{"formula": "Cu3Ru3Nb2", "sg": "P-3m1", "xc": "PET-OMat-S (machine-learned potential)", "incompressibility [GPa]": 187}
{"formula": "Fr2NbRbTe4", "sg": "I-42m", "xc": "hybrid DFT (HSE06)", "computed lowest direct band-gap energy E_dir [eV]": 1.934}
{"formula": "AgAu2CuSn2", "sg": "Cmme", "xc": "DFT (PBEsol)", "remark": "without LO-TO splitting", "maximum zone-center phonon frequency (no LO-TO splitting) [cm-1]": 184}
{"formula": "Cu2NiSr", "sg": "R3m", "case": "(11-20)-oriented surface, 10.3 Å slab", "xc": "DFT (r2SCAN)", "E_vac − E_F [eV]": 3.28}
{"formula": "LaCuO3", "sg": "Imma", "case": "neutral O vacancy (5-fold site), 40-atom cell", "xc": "hybrid DFT (HSE06)", "electronic density of states near the Fermi level (within about 0.4 eV) [states/eV per atom]": 0.139}
{"formula": "Ag2BGaSe4", "sg": "I-4", "case": "mercury substitutional on gallium, 1/4 substitution", "xc": "DFT (PBEsol)", "energy of substitution [eV]": 1.56}
{"formula": "NbSe5Te3W3", "sg": "Cm", "case": "neutral vacancy on the selenium sublattice (site 1 of 5), 24-atom cell, chemical potentials of the pure elements", "xc": "PET-MAD-S 1.6 (machine-learned potential)", "remark": "doubtful: it includes the strain energy of another functional's geometry", "ΔE_f [eV]": 3.77}
{"formula": "AgAu2CsSe2", "sg": "C2/m", "case": "neutral vacancy on the cesium sublattice, 36-site supercell", "xc": "DFT (r2SCAN)", "average outward displacement of the defect's nearest neighbors [angstrom]": -0.011, "largest displacement of a host atom [angstrom]": 0.044}
{"formula": "SiTeV", "sg": "P4/nmm", "case": "2D sheet, N = 2 layers", "xc": "WC", "electronic density of states near the Fermi level (within about 0.2 eV) [states/eV per atom]": 0.650}
{"formula": "Ga22Ge3Li2", "sg": "P1", "case": "mid pair", "xc": "PET-OMat-S (machine-learned potential)", "remark": "doubtful: the cells may differ in a second way, such as a distortion that only some of them made, so their differences needn't come from the stated change", "defect pairing energy (negative when pairing is favourable) [eV]": -0.550}
{"formula": "Ni2Si4Zr3", "sg": "C2/m", "case": "(010)-oriented surface, 7.8 Å slab", "xc": "hybrid DFT (HSE06)", "computed band-gap energy [eV]": 0.00}
{"formula": "Al7As6InP2", "sg": "Pm", "case": "lead substitutional on aluminum (site 6 of 7), 1/14 substitution", "xc": "hybrid DFT (HSE06)", "remark": "doubtful: it includes the strain energy of another functional's geometry", "energy of substitution [eV]": 2.45}
{"formula": "chalcopyrite ZnSiAs2", "sg": "I-42d", "case": "Ru substituting for Si, 1 in 8", "xc": "DFT (r2SCAN)", "energy of substitution [eV]": 1.33}
{"formula": "NaGeP", "sg": "P63mc", "xc": "DFT (PBEsol)", "computed band-gap energy [eV]": 0.55}
{"formula": "AlO6Sc2V", "sg": "R3", "xc": "PBEsol+DMFT", "max. long-lived d moment (PM state) [μ_B]": 1.925, "largest instantaneous d-shell magnetic moment [μ_B]": 2.138}
{"formula": "GeSiC3", "sg": "Cm", "case": "B substituting for C (site 6 of 6), 1 in 18", "xc": "hybrid DFT (HSE06)", "energy of substitution [eV]": -2.53}
{"formula": "Ti2MnFe", "sg": "Fm-3m", "case": "(110) surface, 8.3 Å film", "xc": "PET-OMat-S (machine-learned potential)", "surface formation energy [J/m^2]": 2.39}
{"formula": "1T-titanium disulfide", "sg": "P-3m1", "experiment": "volume = 19.14 Å³/atom (diffraction)", "xc": "r2SCAN+D3(BJ)", "cell volume per atom [Å³/atom]": 19.0}
{"formula": "Au8GeO8Si", "sg": "P-4", "xc": "WC", "directionally averaged hole effective mass (harmonic mean) [m_0]": 1.351}
{"formula": "Nb15Ta", "sg": "Cmmm", "case": "neutral oxygen interstitial, 32-site supercell", "xc": "DFT (PBEsol)", "electronic density of states near the Fermi level (within about 0.4 eV) [states/eV per atom]": 1.167}
{"formula": "AlGa6Sb7", "sg": "P1", "case": "neutral vacancy on the gallium sublattice (site 4 of 6), 28-atom cell, chemical potentials of the pure elements", "xc": "OFR2", "remark": "doubtful: it includes the strain energy of another functional's geometry", "ΔE_f [eV]": 2.46}
{"formula": "MnPSe4", "sg": "C2/m", "case": "2D sheet, thickness 1 layer", "xc": "r2SCAN+rVV10", "net magnetic moment μ [μB/atom]": 0.40}
{"formula": "VPt2Pd6", "sg": "Fmmm", "xc": "MS-PBEl", "electronic density of states near the Fermi level (within about 0.2 eV) [states/eV per atom]": 1.065}
{"formula": "LuNbO8Si2", "sg": "I-4", "case": "aluminum substitutional on silicon (site 2 of 2), 1/8 substitution", "xc": "DFT (PBEsol)", "remark": "doubtful: the moment doesn't fit the electron count, so bands are partly filled on this k-mesh", "cell spin magnetic moment [μ_B]": 0.834, "largest local spin magnetic moment μ_spin [μ_B]": 0.059}